DFT results

Formula	Space group	Case	Theory	Remark	Result	experimental value
ordered Sc₀.₆₂₅In₀.₃₇₅N	Cmmm	neutral antisite scandium on the indium sublattice (site 3 of 3), cell size N_atoms = 32	HSE	-	calculated widest gap near the Fermi level 1.729 eV; calculated gap between filled and empty levels 1.729 eV	-
CsHSe	P1̄	neutral missing cesium atom, cell size N_atoms = 36	TASK	-	calculated widest gap near the Fermi level 5.017 eV; calculated gap between filled and empty levels 0.000 eV	-
Ba₂HfSe₄	P2₁/m	sodium at the barium position (site 2 of 2), doped with 25% sodium	HSE	-	calculated widest gap near the Fermi level 2.033 eV; calculated gap between filled and empty levels 0.000 eV	-
ordered AlAs₀.₇₅Sb₀.₂₅	Cm	sulfur at the arsenic position (site 3 of 4), 1 out of 12	SG4	-	calculated widest gap near the Fermi level 0.592 eV; calculated gap between filled and empty levels 0.000 eV	-
potassium lutetium tungstate	C2/c	neutral missing lutetium atom, cell size N_atoms = 48	r2SCANh	-	calculated widest gap near the Fermi level 2.238 eV; calculated gap between filled and empty levels 0.319 eV; net spin moment of the cell 1 μB; largest spin moment on one atom 0.701 μB	-
MgBeSe₂	Cm	neutral missing selenium atom (next to 1 Be), cell size N_atoms = 48	r2SCANh	-	calculated widest gap near the Fermi level 2.723 eV; calculated gap between filled and empty levels 2.723 eV	-
potassium trichloride	P1̄	iodine at the chlorine position (4-fold site), 1 out of 24	DD-r2SCANH	-	calculated widest gap near the Fermi level 4.623 eV; calculated gap between filled and empty levels 4.623 eV	-
tetragonal PbTiO3	P4mm	Mg substituting for Ti, 1 in 8	HSE	-	calculated widest gap near the Fermi level 2.964 eV; calculated gap between filled and empty levels 0.000 eV	-
In2Ga4AlSb7	Imm2	neutral H interstitial, 28-atom cell	HSE	-	calculated widest gap near the Fermi level 0.513 eV; calculated gap between filled and empty levels 0.000 eV	-
Rb₂PdF₃Cl	Amm2	neutral missing rubidium atom, cell size N_atoms = 28	GGA-PBEsol	-	calculated widest gap near the Fermi level 1.856 eV; calculated gap between filled and empty levels 0.000 eV	-
CsScHgF₆	P312	oxygen at the fluorine position, doped with 16.7% oxygen	HSE	-	calculated widest gap near the Fermi level 3.199 eV; calculated gap between filled and empty levels 3.199 eV; net spin moment of the cell 1 μB; largest spin moment on one atom 0.887 μB	-
Ti2Sn2SSe7	P3m1	neutral Se vacancy (site 3 of 7), 36-atom cell	HSE06+D3(BJ)	-	calculated widest gap near the Fermi level 0.598 eV; calculated gap between filled and empty levels 0.598 eV	-
ordered Sc₀.₅Al₀.₅N	Pmc2₁	neutral missing aluminum atom, cell size N_atoms = 32	RS-DDH	doubtful	calculated widest gap near the Fermi level 1.607 eV	-
defect chalcopyrite cadmium thioaluminate	-	-	r²SCAN	-	calculated widest gap near the Fermi level 3.365 eV; calculated gap between filled and empty levels 3.365 eV	optical gap 3.94 eV (assuming a direct transition, at 85 K, from optical transmittance and reflectance, on a single crystal)
Hf4ZrS10	P-3m1	Lu substituting for Hf (site 1 of 2), 1 in 12	rVV10	-	calculated widest gap near the Fermi level 0.398 eV; calculated gap between filled and empty levels 0.000 eV	-
Na₂Li₂RuO₄	C2/m	lead at the lithium position, 1 out of 6	GGA-PBEsol	not the ground state	calculated widest gap near the Fermi level 0.242 eV; calculated gap between filled and empty levels 0.030 eV	-
Li₂MgBr₄	Cmmm	iodine at the bromine position (5-fold site), doped with 12.5% iodine	GGA-PBEsol	-	calculated widest gap near the Fermi level 3.993 eV; calculated gap between filled and empty levels 3.993 eV	-
ordered W₀.₂Mo₀.₈S₀.₈Se₁.₂	-	nanosheet	HISS	-	calculated widest gap near the Fermi level 2.113 eV; calculated gap between filled and empty levels 2.113 eV	-
HP3-silicon disulfide	-	rhodium at the silicon position, 1 out of 8	GGA-PBEsol	-	calculated widest gap near the Fermi level 1.159 eV; calculated gap between filled and empty levels 0.000 eV	-
Hg₂Zn₄S₃Se₃	P1	cadmium at the zinc position (site 2 of 4), 1 out of 8	B1WC	-	calculated widest gap near the Fermi level 1.316 eV; calculated gap between filled and empty levels 1.316 eV	-
Al₈NP₇	P4̄m2	neutral missing nitrogen atom, cell size N_atoms = 64	HSE	-	calculated widest gap near the Fermi level 1.731 eV; calculated gap between filled and empty levels 0.000 eV	-
scandium iodide	-	nanosheet	r2SCAN+D3(BJ)-ATM	-	calculated widest gap near the Fermi level 2.492 eV; calculated gap between filled and empty levels 2.492 eV	-
InGa6Sb7	P1	neutral Ga vacancy (site 1 of 6), 28-atom cell	HSE	-	calculated widest gap near the Fermi level 0.408 eV; calculated gap between filled and empty levels 0.000 eV	-
Sn₂Si₅Ge₇	I4̄m2	-	TASK	-	calculated widest gap near the Fermi level 0.625 eV; calculated gap between filled and empty levels 0.625 eV	-